Calculated properties

tetragonal lead titanium oxide in P4mm was studied in BLYP, where its mean atomic volume equals 15 Å³/atom. As measured, it has a volume of 12.67 Å³/atom (158 K, diffraction).
InGa3O6 in R3 (-0.75% uniaxial strain along [0001]) was studied in PET-OMAD-S (machine-learned potential), where its mean atomic volume equals 10 Å³/atom.
Within LDA, monoclinic Lu3In2P5 in C2/m is found to have a mean atomic volume of 20 Å³/atom.
ZrWS2 in Pmm2 (-1% uniaxial strain along [010]) was studied in PBE, where its mean atomic volume equals 16 Å³/atom.
Within PBEsol, tetragonal AlGe2TaO6 in P4/mmm (at 20 GPa) is found to have a mean atomic volume of 11 Å³/atom.
Within vdW-DF2, orthorhombic Sr2BiTaO6 in Pmm2 (at 2 GPa) is found to have a mean atomic volume of 18 Å³/atom.
rhombohedral Al4HfZrC5 in R3m (-3% biaxial strain in the (0001) plane) was studied in r2SCAN, where its mean atomic volume equals 11 Å³/atom.
Within MACE-MPA-0 (machine-learned potential), orthorhombic magnesium hafnate in Pnma is found to have a mean atomic volume of 11 Å³/atom.
Within PBE, orthorhombic ordered Cu3Sn0.5Ge0.5 in Pmm2 is found to have a mean atomic volume of 14 Å³/atom.
Within WC, tetragonal MoAl2 in I4/mmm is found to have a mean atomic volume of 15 Å³/atom.
Within PBE+U, LiPdFeF6 in P-31c is found to have a mean atomic volume of 12 Å³/atom.
cubic GaGe3 in Fm-3m was studied in PET-OMat-S (machine-learned potential), where its mean atomic volume equals 19 Å³/atom.
hexagonal WCu5 in P6322 was studied in WC, where its mean atomic volume equals 12 Å³/atom.
Within LDA, orthorhombic NiCu7 in Cmmm is found to have a mean atomic volume of 11 Å³/atom.
Within SevenNet-0+D3(BJ) (machine-learned potential), orthorhombic Sn3ZnO4 in Fmm2 (remark: doubtful: it relaxed to a cell whose proportions differ from the given one's by over 8%) is found to have a mean atomic volume of 16 Å³/atom.
rhombohedral ordered Ge0.5Si0.5C in R3m was studied in PBEsol, where its mean atomic volume equals 11 Å³/atom.
Within rev-vdW-DF2, orthorhombic Pd3AlPb2Cl2 in Imm2 is found to have a mean atomic volume of 23 Å³/atom.
Within PET-OMAD-S (machine-learned potential), γ-Zn3P2O8 in P21/c (-1% uniaxial strain along [010]) is found to have a mean atomic volume of 12 Å³/atom. As measured, unstrained Zn3P2O8 (C2/c) has a volume of 12.80 Å³/atom (diffraction).
trigonal HfSnS4 in P-3m1 was studied in PBE+D3(BJ), where its mean atomic volume equals 22 Å³/atom.
Within PBE, B2 YZn in Pm-3m is found to have a mean atomic volume of 23 Å³/atom. In the lab, it shows a volume of 22.90 Å³/atom (diffraction).
Within PBEsol, tetragonal VMnAs in P4/nmm (remark: doubtful) is found to have a mean atomic volume of 13 Å³/atom. Measurements on it find a volume of 14.97 Å³/atom (diffraction).
Within revPBE, Ge3Sn3C2 in R3m is found to have a mean atomic volume of 21 Å³/atom.
Within PBEsol, monoclinic SnGeSiN4 in Pm (+0.5% uniaxial strain along [100]) is found to have a mean atomic volume of 13 Å³/atom.
AsSb3STe2Se3 in Cm was studied in PBE+D3(BJ), where its mean atomic volume equals 27 Å³/atom.
orthorhombic ordered AlSb0.5As0.5 in Pmn21 was studied in r2SCAN, where its mean atomic volume equals 26 Å³/atom.
Within PBE+D3(BJ), nevskite (bismuth monoselenide) (+0.5% biaxial strain in the (0001) plane) is found to have a mean atomic volume of 29 Å³/atom. In experiments on unstrained BiSe (Fm-3m), the volume is 26.87 Å³/atom (diffraction).
tetragonal HfWO5 in I4mm was studied in PW91, where its mean atomic volume equals 19 Å³/atom.
Within MACE-MPA-0 (machine-learned potential), monoclinic ordered YTa0.5Nb0.5O4 in C2 (+2.25% biaxial strain in the (010) plane) is found to have a mean atomic volume of 13 Å³/atom.
monoclinic ordered Hf0.75Ti0.25Se2 in C2/m was studied in PET-MAD-S 1.6 (machine-learned potential), where its mean atomic volume equals 24 Å³/atom.
Within r2SCAN, Ni2Sn in P63/mmc (at 10 GPa) is found to have a mean atomic volume of 13 Å³/atom.
InH2F in P4/mmm (-0.75% uniaxial strain along [001]) was studied in r2SCAN, where its mean atomic volume equals 15 Å³/atom.
Within MACE-MPA-0 (machine-learned potential), monoclinic HfSnO4 in P2/c is found to have a mean atomic volume of 12 Å³/atom.